formula	space group	system	method	remark	result
LiBa24Sb6I29	Cm	-	r2SCAN meta-GGA	-	formation energy -1.8 eV atom⁻¹
K3GdBr6	P21/c	-	an estimate of Ce³⁺'s light (PBEsol ΔSCF and a learned potential's force constants)	-	estimated ΔE_Stokes(Ce³⁺) 0.10 eV; estimated spectral width of each of the two luminescence bands of trivalent cerium at room temperature 124 meV
Ho₂Te₅	Cmcm, no. 63	-	r2SCAN+rVV10	-	cell volume per atom 29 Å^3/atom
Ti₂Hf₄C₂N₃	C2/m, no. 12	-	DFT (PBEsol)	-	magnetic moment 0.0 μB/atom
Tl₅Th₃	Cmcm, no. 63	-	r2SCAN+rVV10	-	cell volume per atom 28 Å^3/atom
PdSe	P42/m	(210) surface	r2SCAN meta-GGA	on (210), nearest to Pd	r2SCAN energy of CH₄ fragments coadsorbed on neighboring sites 0.69 eV
Sc2V3O8	P-1	-	r2SCAN+U	-	magnetic moment 0.0 μB/atom
Rh₂BaSb₂	Pnma, no. 62	-	r2SCAN+rVV10	-	magnetic moment 0.0 μB/atom
Cu₂TlO₄(101)	I4₁/a, no. 88	-	r2SCAN+U+rVV10	may be polar	specific surface energy 1.5 J/m²
ordered HfSn₀.₅Si₀.₅O₄	I-42m, no. 121	-	r2SCAN meta-GGA	-	compression modulus 233 GPa
BaNb2O3(PO4)2	R-3m	-	r2SCAN meta-GGA	-	magnetic moment 0.0 μB/atom
MgSbTe₂I	R-3m, no. 166	-	rev-vdW-DF2	-	cell volume per atom 32 Å^3/atom